Computed values

Crystal  Symmetry  Case  expt.  Theory  Result
ZnInNS  R3m  -  -  HSE06  calculated lowest direct bandgap 1.01 eV
Mo6 Ti1 V2  P3̄1m  (112̄2) surface plane  -  r2SCAN  surface energy γ 3.1 J m-2
C6 Hf4 Ta5  Cm  -  -  PBEsol  calculated band gap 0.0 eV
Heusler Co₂FeGa  -  (210) surface plane  -  r2SCAN  surface energy γ 2.5 J m-2
Ca1 Sb2 Zn2  P3̄m1  -  volume = 25.50 Å³/atom (diffraction)  r2SCAN+rVV10  cell volume per atom 25 A^3/atom
BiAsO4  I41/a  -  -  r2SCAN  electron Fröhlich coupling constant α 2.30; Fröhlich polaron binding energy for electrons 118.1 meV; effective mass of the large electron polaron 0.927 m0; Fröhlich coupling constant for holes 3.18; large hole polaron binding energy 165.9 meV; effective mass of the large hole polaron 2.269 m0
Na4 O5 W1  P1̄  -  -  r2SCAN+U  modulus of rigidity (G) 48 GPa; Young's modulus E 117 GPa
Ba5 Bi6 O18  R3m  -  -  r2SCAN  minimum ħω_p over polarizations 0.08 eV; principal plasma energy ratio ħω_p,mid/ħω_p,max 1; flat-surface absorptance averaged over the solar spectrum 71 %; light transmittance τ_v of a layer of thickness 10 nm under daylight illumination 81 %; LSPR quality factor −ε′/ε″ (λ = 633 nm) 0.00; reflectance (633 nm) 11 %